According to hybrid DFT (HSE06), CsH [Cmcm] has a calculated least direct gap of 3.55 eV. Experimentally, CsH (Fm-3m) has a band gap of 4.4 eV (at zero pressure). According to HSEsol, NaAgAl2S4 [Pc] has a formation energy of -1.12 eV per atom. At the DFT (r2SCAN) level, EuGa2H8 [C2/m] shows a largest atomic moment of 6.73 μB, a magnetisation of 0.60 T and a lead of parallel spins over the best other order of 2 meV per magnetic atom. According to DFT (r2SCAN), Ni3SiAs5 [Pmn2_1] has a density of 6.73 g/cm³, an energy above competing phases of 49 meV/atom, a cohesive energy of 3.91 eV/atom and a states at Fermi level of 0.25 per eV per atom. According to DFT (r2SCAN), Li2LuAg [F-43m] has a magnetic moment of 0.00 μB per atom. According to r2SCAN+U, FeOF [C2] has a largest atomic moment of 3.98 μB, a magnetisation of 0.00 T and a lead of parallel spins over the best other order of -192 meV per magnetic atom. Experimentally, FeOF (P42/mnm) has an ordered moment of 4.8 μB (for Fe, 4.2 K). According to r2SCANh, Ag3PS4 [I-43m] has a volume of 19.6 Å³ per atom. As measured, Ag3PS4 (Pmn21) has a volume of 21.32 Å³/atom (diffraction). According to DFT (PBE), Ir5Pt4Pb [P4/mmm] has a bulk modulus of 233 GPa.